Relaxed structures from a DFT study of interstitial Si in In2O3 (Ia-3)

They can include metastable forms, forms that only their symmetry keeps from distorting, and reference structures, such as a clean host or a free molecule. Many lattices were held, and may come from another functional.

A supercell with the defect (32 In, 48 O and 1 Si atoms, charge +4), relaxed in r2SCAN:
81
Lattice="0 0 -10.1756 0 10.1756 0 10.1756 0 0" pbc="T T T"
O 3.761 1.345 -9.221
O 6.488 3.767 -9.222
O 1.432 6.473 -9.205
O 8.797 8.773 -9.17
O 4.184 8.707 -8.862
O 6.562 1.046 -8.829
O 0.931 3.682 -8.848
O 3.709 4.104 -8.761
O 8.788 5.96 -8.804
O 6.054 6.501 -8.831
O 9.751 1.015 -8.551
O 1.422 9.292 -8.619
In 5.099 2.616 -7.987
In 10.096 7.378 -8.005
Si 0.494 0 -7.632
In 3.275 0 -7.632
In 7.858 0 -7.632
In 2.223 5.088 -7.632
In 7.238 5.088 -7.632
In 10.096 2.797 -7.258
In 5.099 7.56 -7.278
O 9.751 9.161 -6.713
O 1.423 0.884 -6.645
O 8.788 4.216 -6.46
O 3.709 6.073 -6.502
O 4.185 1.469 -6.402
O 6.054 3.675 -6.432
O 0.931 6.493 -6.415
O 6.562 9.13 -6.434
O 8.797 1.403 -6.093
O 1.433 3.703 -6.058
O 6.488 6.408 -6.042
O 3.761 8.831 -6.043
In 2.605 2.243 -5.07
In 7.605 2.924 -5.068
In 5.056 5.089 -5.077
In 2.542 7.324 -5.076
In 5.121 0.016 -5.035
In 0.026 5.081 -5.025
In 7.462 7.86 -4.901
In 10.061 0.128 -4.82
O 6.546 1.342 -4.124
O 3.657 3.773 -4.113
O 8.755 6.435 -4.114
O 1.386 8.882 -4.104
O 1.022 1.499 -3.76
O 3.751 0.989 -3.676
O 9.202 3.659 -3.735
O 6.421 4.126 -3.659
O 1.361 6.071 -3.663
O 4.105 6.533 -3.749
O 5.991 8.76 -3.687
O 8.76 9.158 -3.67
In 5.069 2.581 -2.91
In 0.028 7.587 -2.893
In 2.262 0 -2.544
In 7.228 0 -2.544
In 2.894 5.088 -2.544
In 7.959 5.088 -2.544
In 0.028 2.589 -2.195
In 5.069 7.595 -2.178
O 8.761 1.018 -1.418
O 5.991 1.415 -1.401
O 1.361 4.105 -1.424
O 6.421 6.05 -1.43
O 9.203 6.517 -1.354
O 3.751 9.187 -1.412
O 4.105 3.644 -1.339
O 1.022 8.677 -1.328
O 1.387 1.294 -0.984
O 8.755 3.741 -0.975
O 3.657 6.403 -0.976
O 6.547 8.834 -0.963
In 10.061 10.048 -0.268
In 7.462 2.316 -0.188
In 0.026 5.094 -0.062
In 5.12 10.16 -0.053
In 2.542 2.852 -0.011
In 5.057 5.087 -0.012
In 7.606 7.251 -0.02
In 2.605 7.932 -0.019

A supercell with the defect (64 In, 96 O and 1 Si atoms, charge +4), relaxed in r2SCAN:
161
Lattice="-10.1756 -10.1756 0 -10.1756 0 -10.1756 0 -10.1756 -10.1756" pbc="T T T"
O -11.587 -11.517 -19.371
O -14.291 -13.824 -19.009
O -16.604 -16.222 -18.929
In -13.084 -15.211 -17.802
In -12.369 -10.176 -17.807
In -10.168 -7.637 -17.481
In -15.236 -12.755 -17.436
O -16.642 -14.267 -16.683
O -13.926 -11.139 -16.689
O -8.809 -9.202 -16.686
O -16.199 -18.937 -16.616
O -14.294 -16.664 -16.611
O -11.141 -11.606 -16.585
O -18.921 -16.609 -16.244
O -13.846 -13.914 -16.206
O -11.587 -8.835 -16.244
In -15.289 -15.247 -15.25
In -17.835 -13.038 -15.259
In -12.7 -12.374 -15.257
In -10.164 -10.171 -15.261
In -5.098 -10.156 -15.253
In -7.628 -7.969 -15.268
In -10.171 -5.125 -15.255
In -12.756 -17.418 -15.238
In -10.155 -15.229 -15.212
In -15.218 -10.185 -15.217
O -13.816 -19.013 -14.315
O -16.699 -16.598 -14.296
O -11.601 -13.914 -14.275
O -8.728 -11.518 -14.275
O -13.821 -8.831 -14.278
O -11.14 -16.695 -13.927
O -19.015 -14.287 -13.851
O -16.266 -13.817 -13.923
O -14.272 -11.628 -13.908
O -9.199 -8.749 -13.908
O -11.151 -6.513 -13.907
O -13.936 -16.223 -13.828
O -8.806 -14.286 -13.825
O -11.485 -11.129 -13.783
O -6.419 -9.184 -13.837
In -15.271 -17.787 -13.062
In -10.163 -12.743 -13.077
In -17.473 -15.264 -12.72
In -12.384 -15.264 -12.72
In -13.089 -10.203 -12.734
In -7.941 -10.169 -12.739
In -2.913 -10.149 -12.705
In -12.381 -5.088 -12.72
In -10.163 -17.785 -12.361
In -15.271 -12.741 -12.378
In -5.094 -12.738 -12.353
In -10.157 -7.608 -12.386
O -11.485 -19.399 -11.657
O -8.806 -16.242 -11.615
O -13.937 -14.305 -11.611
O -16.594 -11.169 -11.602
O -6.429 -11.144 -11.591
O -14.373 -8.784 -11.562
O -8.839 -6.065 -11.588
O -11.14 -13.833 -11.513
O -9.152 -11.678 -11.49
O -19.374 -11.603 -11.532
O -11.616 -9.143 -11.547
O -4.097 -8.724 -11.531
O -6.09 -6.536 -11.516
O -11.152 -3.664 -11.533
O -11.601 -16.614 -11.164
O -6.504 -13.94 -11.155
O -3.645 -11.521 -11.161
O -16.699 -13.93 -11.144
O -13.816 -11.514 -11.125
O -8.806 -8.882 -11.141
O -11.598 -6.428 -11.138
In -10.298 -10.304 -10.451
In -12.91 -7.852 -10.36
In -7.605 -17.474 -10.183
In -10.155 -15.298 -10.227
In -5.09 -15.246 -10.173
In -12.756 -13.11 -10.201
In -17.803 -12.383 -10.171
In -7.566 -12.416 -10.201
In -20.339 -10.181 -10.179
In -15.273 -10.196 -10.186
In -5.043 -10.167 -10.223
In -2.525 -7.978 -10.182
In -7.659 -7.315 -10.18
In -10.171 -5.051 -10.185
In -5.113 -5.106 -10.189
In -12.706 -2.877 -10.169
O -8.741 -13.884 -9.217
O -11.563 -11.581 -9.174
O -16.63 -8.826 -9.199
O -6.479 -8.839 -9.232
O -13.85 -6.402 -9.194
O -3.67 -6.438 -9.233
O -8.745 -3.743 -9.196
O -6.021 -11.657 -8.869
O -0.966 -8.747 -8.854
O -9.188 -16.674 -8.844
O -11.564 -14.39 -8.806
O -14.294 -13.864 -8.829
O -16.199 -11.592 -8.823
O -3.75 -9.213 -8.751
O -13.79 -9.123 -8.822
O -9.261 -6.516 -8.837
O -6.466 -6.086 -8.757
O -8.809 -0.975 -8.753
O -11.515 -4.116 -8.746
O -8.77 -11.067 -8.614
O -10.613 -9.165 -8.547
In -10.25 -12.971 -8.028
In -15.275 -7.593 -7.961
In -5.06 -7.598 -8.002
In -10.168 -2.54 -7.959
In -7.961 -15.286 -7.622
In -17.453 -10.176 -7.632
In -12.502 -10.176 -7.632
Si -9.692 -10.176 -7.631
In -6.894 -10.176 -7.632
In -7.961 -5.066 -7.642
In -2.909 -5.141 -7.637
In -5.1 -2.584 -7.303
In -10.25 -7.381 -7.236
O -10.614 -11.188 -6.716
O -8.77 -9.286 -6.649
O -1.34 -6.061 -6.517
O -11.564 -5.963 -6.457
O -6.428 -4.131 -6.51
O -9.261 -13.836 -6.427
O -13.79 -11.229 -6.442
O -6.021 -8.696 -6.395
O -4.115 -6.528 -6.43
O -9.189 -3.678 -6.419
O -11.562 -8.771 -6.089
O -3.674 -3.774 -6.07
O -6.454 -1.351 -6.065
O -6.478 -11.514 -6.032
O -8.741 -6.468 -6.047
In -7.566 -7.936 -5.063
In -2.53 -7.3 -5.095
In -5.09 -5.106 -5.091
In -7.605 -2.879 -5.081
In -2.734 -2.324 -4.903
In -10.298 -10.048 -4.813
O -8.806 -11.47 -4.123
O -6.504 -6.412 -4.109
O -1.423 -3.749 -4.125
O -9.153 -8.674 -3.773
O -11.616 -11.21 -3.717
O -6.43 -9.208 -3.673
O -3.734 -6.064 -3.668
O -6.034 -3.665 -3.746
O -4.197 -1.392 -3.701
In -10.156 -12.744 -2.877
In -5.094 -7.615 -2.911
In -7.941 -10.184 -2.524
In -7.268 -5.088 -2.544
O -3.734 -4.113 -1.42
O -6.034 -6.512 -1.342
O -8.729 -8.834 -0.988

A supercell with the defect (32 In, 48 O and 1 Si atoms, charge +4), relaxed in HSE06:
81
Lattice="0 0 -10.1514 0 10.1514 0 10.1514 0 0" pbc="T T T"
O 3.761 1.341 -9.196
O 6.472 3.756 -9.2
O 1.433 6.457 -9.185
O 8.788 8.755 -9.147
O 6.558 1.043 -8.81
O 0.932 3.676 -8.822
O 8.77 5.953 -8.78
O 6.046 6.484 -8.808
O 4.174 8.688 -8.84
O 3.703 4.091 -8.742
O 1.426 9.272 -8.596
O 9.734 1.015 -8.529
In 5.09 2.609 -7.968
In 10.083 7.361 -7.993
In 7.845 -0.001 -7.614
In 2.221 5.075 -7.614
In 7.223 5.075 -7.614
Si 0.493 10.15 -7.614
In 3.27 10.15 -7.614
In 5.089 7.54 -7.26
In 10.083 2.788 -7.234
O 9.734 9.134 -6.698
O 1.426 0.878 -6.632
O 3.703 6.058 -6.486
O 4.175 1.461 -6.388
O 6.046 3.665 -6.419
O 8.77 4.197 -6.448
O 0.933 6.473 -6.404
O 6.558 9.106 -6.417
O 8.787 1.394 -6.08
O 1.433 3.692 -6.042
O 6.473 6.393 -6.027
O 3.761 8.808 -6.031
In 2.604 2.238 -5.053
In 7.592 2.914 -5.057
In 5.048 5.075 -5.064
In 2.541 7.302 -5.064
In 5.111 0.015 -5.023
In 0.025 5.072 -5.017
In 7.44 7.839 -4.883
In 10.044 0.118 -4.809
O 6.533 1.337 -4.115
O 3.654 3.762 -4.1
O 8.735 6.422 -4.1
O 1.389 8.854 -4.087
O 1.02 1.489 -3.754
O 3.745 0.988 -3.668
O 9.183 3.652 -3.727
O 6.411 4.111 -3.651
O 1.359 6.055 -3.657
O 4.097 6.513 -3.739
O 5.981 8.74 -3.676
O 8.743 9.135 -3.664
In 5.06 2.575 -2.904
In 0.031 7.565 -2.884
In 2.89 5.075 -2.538
In 7.944 5.075 -2.538
In 2.26 10.15 -2.538
In 7.215 10.15 -2.538
In 0.031 2.584 -2.192
In 5.06 7.575 -2.172
O 8.743 1.014 -1.412
O 5.981 1.409 -1.4
O 1.359 4.094 -1.418
O 6.411 6.038 -1.425
O 3.745 9.161 -1.409
O 4.097 3.637 -1.337
O 9.183 6.497 -1.349
O 1.02 8.66 -1.321
O 1.39 1.295 -0.989
O 8.735 3.727 -0.976
O 3.655 6.387 -0.976
O 6.533 8.812 -0.961
In 10.045 10.031 -0.266
In 7.44 2.311 -0.193
In 0.024 5.077 -0.059
In 5.111 10.134 -0.053
In 2.541 2.848 -0.012
In 5.048 5.075 -0.012
In 7.592 7.235 -0.019
In 2.604 7.911 -0.023

A supercell with the defect (32 In, 48 O and 1 Si atoms, charge +4), relaxed in PBEsol:
81
Lattice="0 0 -10.1698 0 10.1698 0 10.1698 0 0" pbc="T T T"
O 3.762 1.344 -9.214
O 6.489 3.763 -9.215
O 1.438 6.466 -9.202
O 8.798 8.773 -9.161
O 4.18 8.701 -8.858
O 6.556 1.046 -8.827
O 0.941 3.683 -8.841
O 3.713 4.099 -8.759
O 8.787 5.959 -8.801
O 6.057 6.496 -8.827
O 9.734 1.027 -8.557
O 1.423 9.281 -8.619
In 5.1 2.611 -7.983
In 10.1 7.374 -8.003
In 7.851 -0.001 -7.628
In 2.227 5.084 -7.627
In 7.237 5.084 -7.627
Si 0.48 10.169 -7.628
In 3.266 10.169 -7.627
In 10.1 2.793 -7.251
In 5.099 7.557 -7.273
O 9.735 9.14 -6.698
O 1.423 0.887 -6.637
O 8.787 4.209 -6.455
O 3.713 6.069 -6.496
O 4.182 1.468 -6.397
O 6.057 3.672 -6.428
O 0.941 6.483 -6.413
O 6.556 9.122 -6.428
O 8.798 1.395 -6.093
O 1.439 3.701 -6.052
O 6.489 6.404 -6.04
O 3.763 8.824 -6.041
In 2.61 2.241 -5.065
In 7.607 2.92 -5.066
In 5.06 5.086 -5.074
In 2.545 7.317 -5.074
In 5.12 0.016 -5.036
In 0.032 5.077 -5.024
In 7.463 7.857 -4.898
In 10.059 0.126 -4.816
O 6.544 1.341 -4.121
O 3.663 3.771 -4.108
O 8.757 6.43 -4.11
O 1.387 8.874 -4.1
O 1.029 1.495 -3.757
O 3.753 0.988 -3.675
O 9.2 3.657 -3.734
O 6.423 4.122 -3.659
O 1.366 6.067 -3.663
O 4.106 6.526 -3.747
O 5.992 8.756 -3.685
O 8.759 9.148 -3.665
In 5.072 2.579 -2.91
In 0.031 7.582 -2.893
In 2.262 -0.001 -2.543
In 2.899 5.084 -2.543
In 7.961 5.084 -2.543
In 7.227 10.169 -2.542
In 0.032 2.586 -2.193
In 5.072 7.589 -2.175
O 8.76 1.019 -1.42
O 5.992 1.41 -1.4
O 1.366 4.1 -1.421
O 6.424 6.046 -1.426
O 9.201 6.511 -1.352
O 3.753 9.179 -1.411
O 4.106 3.642 -1.339
O 1.029 8.672 -1.328
O 1.389 1.294 -0.985
O 8.757 3.738 -0.976
O 3.663 6.397 -0.977
O 6.544 8.826 -0.963
In 10.06 10.042 -0.269
In 7.463 2.311 -0.188
In 0.031 5.09 -0.061
In 2.545 2.852 -0.011
In 5.06 5.081 -0.012
In 7.607 7.247 -0.019
In 2.609 7.926 -0.021
In 5.119 10.152 -0.05
